Calculated properties

Ga2Te3 (Cc); AK13; calculated minimum vertical band gap: 1.409 eV
ZrMo2O8 (C2/c), -1.5% uniaxial strain along [001]; DFT-r2SCAN; V/N: 13.0 A^3/atom [measured: unstrained ZrMo2O8 (C2/c): volume = 13.00 Å³/atom (diffraction)]
InLuB2O6 (R-3); DFT-PBEsol; static relative permittivity: 11.4
RuN2 (Pnnm); DFT-r2SCAN; unit-cell edge length a: 4.066 Å; lattice parameter b: 4.887 Å; c-axis lattice parameter: 2.710 Å; density: 7.960 g cm⁻³; mean nearest-neighbor separation: 1.574 Å; shortest N–X distance (X in the first shell): 1.331 Å [measured: a = 4.073, b = 4.888, c = 2.707 Å (on the paper's own axes)]
NiFeTi4 (P4/mmm); HSE12; DOS within ~0.2 eV of EF: 0.488 states/eV per atom
Cu2TlKBr3Cl (P1); DFT-HSE06; E_f: -1.02 eV per atom
AuAgY2Ca2Se2Te4 (Amm2); DFT-r2SCAN; conduction-band effective mass: 0.85 m_e
Nb2Ta (P4/mmm); r2SCAN+SOC; V/N: 18.0 A^3/atom
Cu2V (Cmcm); v2-sregTM; DOS within ~0.2 eV of EF: 0.750 states/eV per atom
FeV2NbTi2 (C2/m), (100) in-plane biaxial strain of -4.5%; PET-OMat-S (machine-learned potential); E_strain: 46.58 meV per atom; mean in-plane stress (negative in compression): -11.55 GPa
Al3Cu2PdZr3 (P-62m); rMS-RPBEl; V/N: 17.0 A^3/atom
Ti2HgZnO6 (R3); DFT-PBEsol; static relative permittivity: 30.2
TaAlBa2O6 (Fm-3m), pressure: 8 GPa; r2SCAN+D3(BJ)-ATM; calculated minimum vertical band gap: 4.212 eV
InGaPSb (P3m1); DFT-HSE06; E_f: -0.28 eV per atom
Cd4SeTe3 (Pmm2); PET-MAD-S 1.6+D3(BJ) (machine-learned potential); E_f: -0.59 eV per atom
AlZn2Ru4Ge (P4/mmm); PBEsol+DMFT; calculated energy gap: 0.00 eV
Sn2Pd (Pnnm); DFT-PBEsol; E_f: -0.39 eV per atom [measured: Sn2Pd (I41/acd): formation enthalpy = -150 kJ/mol (at 300 K, by direct drop calorimetry)]
VMo2W3 (P4/mmm), on the lattice of VNb2W3; AM05; DOS within ~0.2 eV of EF: 0.486 states/eV per atom
AlAgRb2I6 (Fm-3m); mTASK; conduction-band effective mass: 0.20 m_e
Zr2Ga (I4/mcm); DFT-PBEsol; DOS within ~0.2 eV of EF: 0.974 states/eV per atom
Pb5SnS5Se (P3m1), +1.2% biaxial strain in the (0001) plane; DFT-HSE06; calculated energy gap: 0.58 eV
ZrS3 (P2_1/m); HSE06+D3(BJ); V/N: 19.8 A^3/atom
AsP7S12 (P1); r2SCAN+D3(BJ)-ATM; E_f: -0.25 eV per atom
Ta3ZrW2 (P4/mmm), +1% uniaxial strain along [001]; WC; DOS within ~0.2 eV of EF: 0.975 states/eV per atom